Simulation summary

PtCuAl2 (I-4m2)
functional: r2SCAN meta-GGA
V/N: 14 Å3/atom

YRuGeSi2 (Fmm2)
functional: r2SCAN+SOC
V/N: 18 Å3/atom

CsCl-type VRu
functional: BLYP
V/N: 14 Å3/atom
lab value: volume 13.37 Å³/atom (diffraction)

InScO2 (R-3m)
functional: optB86b-vdW
V/N: 15 Å3/atom

Cu2AlSi (Fm-3m)
functional: HSE06 hybrid DFT
V/N: 14 Å3/atom

HfSnO4 (P2/c)
functional: r2SCAN meta-GGA
V/N: 14 Å3/atom

Mg6ZnSi (Pm-3)
functional: HSE06 hybrid DFT
V/N: 20 Å3/atom

In4GaN5 (I-4)
functional: PET-OMat-S (machine-learned potential)
V/N: 15 Å3/atom

BaTiNb2O8 (C2/m)
functional: SevenNet-l3i5+D3(BJ) (machine-learned potential)
V/N: 17 Å3/atom

Sc2Ag3 (I4/mmm)
functional: HSE06 hybrid DFT
V/N: 19 Å3/atom

Bi3SbSeTe5 (Cm)
functional: rVV10
V/N: 35 Å3/atom

WP4 (C2/m)
functional: r2SCAN meta-GGA
V/N: 16 Å3/atom

Y3Ru2Ni (P4/mmm), +1% biaxial strain in the (110) plane
functional: DFT-LDA
V/N: 18 Å3/atom

CdCo2P2 (I4/mmm), +1.5% biaxial strain in the (100) plane
functional: HSE06 hybrid DFT
V/N: 13 Å3/atom

InGa2Al2Sb5 (Cm)
functional: r2SCAN meta-GGA
V/N: 30 Å3/atom

La2Ni2AlSi (P4mm)
functional: PET-OMat-S (machine-learned potential)
V/N: 21 Å3/atom

Rb4HIBr2 (P2/m)
functional: HSE06 hybrid DFT
V/N: 42 Å3/atom

PtIrNi2Si2 (P3m1)
functional: N12
remark: doubtful: it relaxed to a cell whose proportions differ from the given one's by over 8%
V/N: 13 Å3/atom

Rb2Li2Cd2Se3S (C2)
functional: DFT (PBEsol)
V/N: 25 Å3/atom

ScNi4Al (Cmmm)
functional: HSE06 hybrid DFT
V/N: 13 Å3/atom

BeO (P63/m), at 1.5 GPa
functional: DFT (PBEsol)
V/N: 8 Å3/atom
lab value: BeO (P63mc) at ambient pressure: volume 6.90 Å³/atom (diffraction)

Sr4SiGeO8 (F222)
functional: r2SCAN+D3(BJ)
V/N: 15 Å3/atom

Ti3NbAl2 (P-3m1)
functional: PET-MAD-S 1.6 (machine-learned potential)
V/N: 17 Å3/atom

GePb10C (P3m1)
functional: DFT (PBEsol)
V/N: 36 Å3/atom